First-principles data

Ge4ScBi3Te10 [Pm], (001) plane strained biaxially by +1.5%
functional: DFT (r2SCAN)
remark: doubtful
computed band gap E_g: 0.50 eV

ZrTi2S4Se2 [P3m1]
functional: PBE+D3(BJ)
computed band gap E_g: 0.00 eV

B1 YN
functional: DFT (r2SCAN)
computed band gap E_g: 0.60 eV
experiment: band gap = 1.5 eV

AuBiCl4 [Cmmm], at 1.5 GPa
functional: LDA (VWN)
computed band gap E_g: 0.79 eV

B6N5P [Cm]
functional: HSE06@PBE
computed band gap E_g: 2.34 eV

MoSnS4, two-dimensional (2D) nanosheet, constrained to the VSnS4 lattice
functional: BLYP
computed band gap E_g: 0.00 eV

hexagonal BN
functional: PBE+D2
computed band gap E_g: 3.54 eV
experiment: band gap = 5.9 eV (hexagonal, direct)

Cd4P2Se [P-6m2]
functional: DFT (PBEsol)
computed band gap E_g: 0.00 eV

InAlS3 [R3c], (0001) plane strained biaxially by +2%
functional: PBE0@PBE
computed band gap E_g: 3.06 eV

ZrSnGeSi3N8 [R3m], +1.2% uniaxial strain along [0001]
functional: PBE0@PBE
computed band gap E_g: 2.77 eV

rock-salt RbI [Fm-3m], at 4.5 GPa
functional: GW (G0W0@PBE)
computed band gap E_g: 6.32 eV
experiment: RbI (Fm-3m) at ambient pressure: band gap = 6.24 eV (from Wannier series limit, n=1 and 2 lines, optical exciton series)

GaAl2As3 [I-4m2]
functional: DFT (PBEsol)
computed band gap E_g: 1.21 eV

Li4CaSe2I2 [P4/mmm], on the lattice of Li4SrSe2I2
functional: HSE06@PBE
computed band gap E_g: 3.70 eV

Sn2GeSiO8 [P2/m]
functional: HSE06@PBE
computed band gap E_g: 2.94 eV

M'-YTaO4
functional: GLLB-SC
computed band gap E_g: 6.66 eV
experiment: band gap = 5.1 eV (powder, absorption edge and luminescence excitation)

MoWS4 [P-6m2], (0001) plane strained biaxially by -2%
functional: PBE0@PBE
computed band gap E_g: 2.00 eV
experiment: unstrained MoWS4 (alloy, P63/mmc): band gap = 1.4 eV (photoluminescence at ambient conditions)

Ge3SiO8 [P2], (100) plane strained biaxially by -0.75%
functional: DFT (PBEsol)
computed band gap E_g: 2.76 eV

fluorite PrO2 [Fm-3m], external pressure of 8 GPa
functional: DFT (PBEsol)
computed band gap E_g: 0.00 eV
experiment: PrO2 (Fm-3m) at ambient pressure: optical gap = 2.0 eV (from O 2p to Pr 4f states, at an unstated temperature, by diffuse reflectance)

TiWNi2Si4 [P2/m], at 2 GPa
functional: DFT (PBE)
computed band gap E_g: 0.00 eV

TaTi2VSi4 [Pmm2]
functional: DFT (PBEsol)
computed band gap E_g: 0.00 eV

CoNi7Ge4Si4 [Pm], (010) plane strained biaxially by -2%
functional: DFT (r2SCAN)
computed band gap E_g: 0.00 eV

Ba2ZrSnO6 [P4/mmm]
functional: HSE06@PBE
computed band gap E_g: 5.57 eV
experiment: BaZr0.5Sn0.5O3 (alloy, Pm-3m): band gap = 4.2 eV (UV-vis diffuse reflectance at room temperature)

HfTeS2, sheet
functional: DFT (LDA)
computed band gap E_g: 0.00 eV

wurtzite BAs, (0001) plane strained biaxially by -1%
functional: GFN1-xTB (tight binding)
computed band gap E_g: 1.84 eV
experiment: unstrained BAs (cubic (zinc blende), F-43m): band gap = 1.82 eV (single crystal, 300 K, UV-visible absorption)

Ge3C [R3m]
functional: GFN1-xTB (tight binding)
computed band gap E_g: 0.00 eV

Sn3Se4S2, two-dimensional (2D) nanosheet, uniaxial strain ε_yy = -2%, y in-plane and ⊥ shortest lattice vector
functional: HSE06@PBE
computed band gap E_g: 1.58 eV

Ti2PtNiSi4 [Pm]
functional: PW91
computed band gap E_g: 0.00 eV

YPdAlO4 [I4mm]
functional: DFT (r2SCAN)
computed band gap E_g: 0.00 eV

LiNO3 [R-3c], +2.25% strain along the [11-20] axis, no transverse cell relaxation
functional: DFT (LDA)
computed band gap E_g: 2.96 eV

Cd2PI [P3m1]
functional: HSE06@PBE
computed band gap E_g: 0.81 eV

Na2Au2TeSe [P4mm], external pressure of 1 GPa
functional: DFT (r2SCAN)
computed band gap E_g: 0.00 eV

SnSi3 [R3]
functional: HSE06@PBE
computed band gap E_g: 0.86 eV